In experiments on unstrained Fe0.625Ni0.375 (alloy), the saturation moment per atom is 1.914 μB (2 K, mean moment, mainly fcc). We ran PBE on Fe$_{5}$Ni$_{3}$ in No. 65 (+2.4% biaxial strain in the (100) plane) and found that its net magnetic moment μ is 1.4 μ_B/atom.

When TiSnS2Se2 in C2/m is calculated with vdW-DF, the density of states within about 0.2 eV of the Fermi energy is 0.320 states/eV per atom.

When ZrTaNb$_{4}$N$_{6}$ in No. 156 (at 20 GPa) is calculated with PET-OMAD-S (machine-learned potential), the mean atomic volume is 10 Å3/atom.

When EuCu$_{8}$Si$_{4}$ in No. 87 is calculated with PBE+U, the formation energy per atom is -0.1 eV atom⁻¹.

In the lab, unstrained Mg2Si (Fm-3m) shows a smallest direct gap of 2.17 eV (roughly, at 77 K, by reflectivity). We ran HSE06 on antifluorite Mg$_{2}$Si (on the lattice of Mg2Ge) and found that its calculated minimum direct energy gap is 2.286 eV.

We ran PBE on KSn2Cl5 in I4/mcm (remark: without LO-TO splitting) and found that its highest phonon wavenumber at q = 0 (without LO–TO splitting) is 247 cm^-1.

When LiSe2O2Cl in Imm2 (on the lattice of LiS2O2Cl) is calculated with HSE06@PBE, the calculated minimum direct energy gap is 1.933 eV.

We ran PBE+D3(BJ) on VSnS$_{4}$ in No. 164 (+1% uniaxial strain along [1-100], other dimensions held) and found that its net magnetic moment μ is 0.2 μ_B/atom.

We ran PBEsol on NbWAsP$_{3}$ in No. 8 and found that its smallest first-neighbour distance of arsenic is 2.567 Å and its longest center-to-vertex distance in the As coordination polyhedron is 2.852 Å.

When Ni$_{2}$Cu$_{3}$ in No. 166 is calculated with r2SCAN (remark: doubtful), the net magnetic moment μ is 0.1 μ_B/atom.

We ran PET-MAD-S 1.6+D3(BJ) (machine-learned potential) on GeSiN$_{2}$O in No. 8 (-1.6% biaxial strain in the (100) plane) and found that its energy relative to the unstrained structure is 5.706 meV per atom and its average in-plane stress (tensile positive) is -4.536 GPa.

We ran PBE0@PBE on KLaHf$_{2}$O$_{6}$ in No. 38 (at 4 GPa) and found that its calculated minimum direct energy gap is 6.300 eV.

When Ca$_{2}$Co$_{12}$As$_{7}$ in No. 147 is calculated with PBE, the max. atomic spin moment m$_{s}$ is 0.370 μB.

We ran LDA on NbRuO$_{4}$ in No. 65 and found that its a is 6.435 Å, its unit-cell edge length b is 6.533 Å, its lattice parameter c is 3.074 Å, its density ρ is 6.629 g/cm³ and its average nearest-neighbour interatomic distance is 1.978 Å.

When PbMg2Se3 in P-3m1 is calculated with PBE, the a is 4.042 Å, the lattice parameter c is 10.10 Å, the density ρ is 5.722 g/cm³ and the average nearest-neighbour interatomic distance is 2.827 Å.

We ran PBE on Sr$_{2}$RuNbO$_{6}$ in No. 87 and found that its net magnetic moment μ is 0.1 μ_B/atom.